First-principles data

FeCoNi5 [R3m] by DFT-r2SCAN -> length of lattice vector a 2.468 Å, c lattice constant 42.65 Å, volumetric mass density 9.040 g/cm^3, mean distance to the closest neighbouring atom 2.467 Å
CaPbTeO$_6$ [P312, no. 149], on the lattice of SrPbTeO6 by DFT-HSE06 -> computed E$_g$ (direct) 3.385 eV
Co-Al compound CoAl$_2$ [Fddd, no. 70] by BEEF-vdW -> electronic DOS in a window of about ±0.4 eV centered on the Fermi energy 0.657 states/eV per atom
Nb3VRh4 [I4/mmm] by DFT-r2SCAN -> mean atomic volume 15.1 A^3/atom
Na$_2$BaMnP$_2$O$_8$ [P-3m1, no. 164] by HLE16 (remark: doubtful) -> hole effective mass m$_h$* harmonically averaged over directions 2.172 m_0
NaBa$_2$O$_6$At [Fm-3m, no. 225], -2.4% uniaxial strain along [001] by DFT-HSE06 -> volumetric mass density 6.622 g/cm^3, mean distance to the closest neighbouring atom 2.186 Å, d$_{min}$(O–first shell) 1.947 Å, largest O–ligand distance in the first coordination shell 1.965 Å, average transverse strain 0.589 %
Nb-Mn-Pt compound Nb$_2$Mn$_3$Pt [P6$_3$/mmc, no. 194] by DFT-PBEsol -> electronic DOS in a window of about ±0.4 eV centered on the Fermi energy 1.008 states/eV per atom, isotropic shear modulus μ (Hill approximation) 114.0 GPa, VRH-averaged elastic modulus E 299.9 GPa, elastic constant C$_{11}$ 434.9 GPa, elastic constant C$_{12}$ 179.3 GPa, elastic constant C$_{13}$ 197.3 GPa
ZrTi$_3$Pt$_4$In$_2$Sb$_2$ [C2, no. 5] by DFT-PBEsol -> hole effective mass m$_h$* harmonically averaged over directions 0.736 m_0
mitrofanovite Pt$_3$Te$_4$ by DFT-PBEsol -> mean atomic volume 23.1 A^3/atom; vs observed: volume 23.21 Å³/atom (diffraction)
CuInSi$_2$O$_6$ [R3, no. 146], +1% biaxial strain in the (0001) plane, other dimensions held by PBEsol+D3 -> computed E$_g$ (direct) 0.521 eV
magnesium cadmium mercury telluride Mg$_3$Cd$_2$HgTe$_6$ [Cm, no. 8], +1.5% uniaxial strain along [100] by M06-SX -> computed E$_g$ (direct) 1.920 eV
Pb2FeMoO6 [Fm-3m] by DFT-HSE06 (remark: doubtful) -> computed bandgap 0.00 eV
Ge$_3$Si$_4$C$_3$ [Cm, no. 8], +0.5% biaxial strain in the (100) plane by DFT-PBEsol -> computed bandgap 0.00 eV
C$_4$Si [R3m, no. 160], -1.2% uniaxial strain along [0001] by DFT-PBEsol -> hole effective mass m$_h$* harmonically averaged over directions 0.555 m_0, E$_{strained}$ − E$_{unstrained}$ 2.910 meV/atom, uniaxial normal stress (compression negative) -10.23 GPa
Mg4SSe2Te [Aem2] by mBJ -> median optical transition energy E$_{med}$ 6.932 eV
Cu4CdHgCl8 [Amm2] by GFN1-xTB (tight binding) -> m$_e$* 0.50 m_0
Ba-Li-Bi compound BaLiBi [P6$_3$/mmc, no. 194] by DFT-PBEsol -> lowest optical-branch frequency at the BZ center (negative for an imaginary mode) 54.54 1/cm
scandium platinum aluminum germanide Sc$_2$PtAl$_4$Ge$_2$ [I4/mmm, no. 139] by SevenNet-0 (machine-learned potential) -> formation energy -0.73 eV per atom
tantalum cobalt nickel silicide Ta$_4$CoNi$_3$Si$_4$ [Pmm2, no. 25] by PET-OMat-S (machine-learned potential) (remark: doubtful: the cell is unstable against strain in DFT) -> bulk modulus B$_0$ 166 GPa
Hf-Fe-Ni compound Hf$_3$Fe$_2$Ni [I4/mmm, no. 139], I4/mmm order with 56% unlike pairs by vdW-DF3-opt1 -> computed bandgap 0.00 eV
tin platinum telluride SnPt$_3$Te$_8$ [P-3m1, no. 164], +2% biaxial strain in the (0001) plane, other dimensions held by r2SCAN+D3(BJ) -> mean distance to the closest neighbouring atom 2.793 Å, d$_{min}$(Te–first shell) 2.723 Å, largest Te–ligand distance in the first coordination shell 3.577 Å
barium indium silicide BaIn$_6$Si$_2$ [P4/mmm, no. 123] by DFT-HSE06 -> computed bandgap 0.00 eV
InAlWO6 [P-31c], ε_biax = +2.4% in the (11-20) plane, all other strains zero by DFT-r2SCAN (remark: doubtful) -> hole effective mass m$_h$* harmonically averaged over directions 2.031 m_0
InBPSb [P3m1] by DFT-r2SCAN -> m$_e$* 0.26 m_0
beta-InSe, +1.12% shear strain between [11-20] and [1-100] by B3LYP -> computed bandgap 1.53 eV; vs observed: unstrained InSe (P63/mmc): band gap 1.27 eV (300 K, optical absorption)
PtPd6Hg [P4/mmm] by PET-OMat-S (machine-learned potential) -> isotropic shear modulus μ (Hill approximation) 39.15 GPa, VRH-averaged elastic modulus E 108.5 GPa, elastic constant C$_{11}$ 183.9 GPa, elastic constant C$_{12}$ 145.3 GPa, elastic constant C$_{13}$ 143.3 GPa, elastic constant C$_{33}$ 186.1 GPa
sodium chloride NaCl [R3m, no. 160], on the lattice of AgCl by DFT-HSE06 -> computed E$_g$ (direct) 6.644 eV, hole effective mass m$_h$* harmonically averaged over directions 2.075 m_0; vs observed: unstrained NaCl (NaCl structure, Fm-3m): band gap 8.5 eV (approximate value)
KAsTe3 [Immm] by MACE-MPA-0 (machine-learned potential) (remark: doubtful: it relaxed to a cell whose proportions differ from the given one's by over 8%) -> mean atomic volume 36.6 A^3/atom
IrTeF [P3m1, no. 156] by DFT (LDA) (remark: doubtful: it relaxed to a cell whose proportions differ from the given one's by over 8%) -> bulk modulus B$_0$ 81 GPa
Nb-Ir-Pd compound Nb$_5$Ir$_4$Pd [P4/mmm, no. 123] by DFT (LDA) (remark: doubtful: it includes the strain energy of another functional's geometry) -> formation energy -0.50 eV per atom
Hg$_2$SiTe$_4$ [I-42m, no. 121] by DFT-PBEsol -> hole effective mass m$_h$* harmonically averaged over directions 0.151 m_0, isotropic shear modulus μ (Hill approximation) 12.64 GPa, VRH-averaged elastic modulus E 32.59 GPa, elastic constant C$_{11}$ 40.95 GPa, elastic constant C$_{12}$ 14.06 GPa
AlB$_2$N$_2$P [P3m1, no. 156], at 2 GPa by DFT-HSE06 -> length of lattice vector a 2.954 Å, c lattice constant 14.76 Å, volumetric mass density 3.205 g/cm^3, mean distance to the closest neighbouring atom 1.699 Å, d$_{min}$(B–first shell) 1.517 Å, largest B–ligand distance in the first coordination shell 1.958 Å